Simulation summary

| Compound | Space group | System | measured | Functional | Remark | Result |
|---|---|---|---|---|---|---|
| ZrV2B6 | P6/mmm | - | - | PBE | - | energy of formation -0.81 eV per atom |
| K3BP2 | C2/c | - | - | HSE06 | - | calculated band gap 2.35 eV |
| Hf9Ni4Ge | P63/mmc | - | - | r2SCAN | - | volume 18.1 Å³ per atom |
| (POCl3)(Cl2) | P-1 | - | - | r2SCAN+D4 | - | volume 26.3 Å³ per atom |
| NiCrVO7 | P1 | - | - | r2SCAN+U | the magnetic order is undecided | net moment 0.10 μB per atom |
| AlCrSbO6 | P-31c | - | - | PBE | - | density 5.42 g/cm³; cohesive energy 5.06 eV/atom; states at Fermi level 0.31 per eV per atom |
| ScIr3B | Pm-3m | - | - | r2SCAN | - | calculated band gap 0.00 eV |
| Ti2CuP | P21/m | - | - | r2SCAN | - | volume 14.2 Å³ per atom |
| LuCoTeO6 | P312 | - | - | HSE06 | - | calculated least direct gap 4.70 eV |
| CrThP2O8 | P-1 | temperature: 300 | - | PET-OMat, anharmonic (SCPH), static frequency at 300 K, on a structure that the potential relaxed and DFT didn't | - | static frequency of the lowest optical mode at Γ at 300 K by SCPH in a learned potential 75 cm⁻¹ |
| Lu6MnSb2 | P-62m | - | - | r2SCAN | - | energy of formation -0.61 eV per atom |
| L12 TaCo3 | - | - | - | r2SCAN | - | bulk modulus 251 GPa |
| KMg(CO3)(HCO3) | P1 | - | - | r2SCAN | - | net moment 0.00 μB per atom |
| Na2In2GeS6 | I-42d | compare: mixture | Na2In2GeS6 (Cc): volume = 25.07 Å³/atom (293 K, diffraction) | PBE | - | volume in PBE 27.66 Å³ per atom; formation energy in PBE -0.737 eV per atom |
| bismuth sesquioxide (Bi2O3) | P213 | - | Bi2O3 (P-421c): volume = 16.88 Å³/atom (diffraction) | r2SCAN+rVV10 | - | volume 18.1 Å³ per atom |
| BaSrMgWO6 | F-43m | - | - | HSE06 | - | energy of formation -2.79 eV per atom |
| Ho2CuGe4O12 | P-1 | - | - | PBE | 4f moments left out | net moment 0.00 μB per atom |
| TlCdI2Cl | Cmcm | no spin | - | r2SCAN | - | density 5.90 g/cm³; cohesive energy 2.31 eV/atom |
| CsBiCl6 | Fm-3m | - | - | r2SCAN+rVV10 | - | energy of formation -1.07 eV per atom |
| Co2NiPt | I-4 | - | - | r2SCAN | - | largest atomic moment 2.06 μB; magnetisation 1.20 T; size of the spin polarisation at Fermi level 72 %; lead of parallel spins over the best other order 89 meV per magnetic atom |
| RbCuSe | Cmcm | - | - | r2SCAN | - | volume 30.6 Å³ per atom |
| KAgNi2F6 | P4/mmm | - | - | r2SCAN linear response, Monte Carlo | - | Néel temperature by linear response 300 K |
| Be3B2O6 | Cm | - | - | r2SCAN | - | bulk modulus 206 GPa |
| Zr2O3Te | P4/nmm | - | - | HSE06 | - | calculated band gap 1.47 eV |
| LiCoSe | P4/nmm | - | - | r2SCAN+rVV10 | - | energy of formation -0.60 eV per atom |
| MoSBr | F-43m | - | - | HSE06 | - | calculated band gap 1.80 eV |
| VMnGe2 | P21 | - | - | r2SCAN | - | density 7.22 g/cm³; energy above competing phases 80 meV/atom; cohesive energy 4.08 eV/atom; states at Fermi level 0.55 per eV per atom |
| CaMg2Bi2 | P-3m1 | - | - | HSE06 | - | calculated least direct gap 1.12 eV |
| honeycomb lithium iridate | - | - | - | PBE | - | volume 9.2 Å³ per atom |
| Eu2BeZnSi2 | Pmmn | - | - | r2SCAN | - | energy of formation -0.52 eV per atom |
| LaBi2O4I | P4mm | - | - | HSE06 | - | calculated band gap 2.41 eV |
| NiPoF6 | R-3 | - | - | r2SCAN+U | - | volume 14.4 Å³ per atom |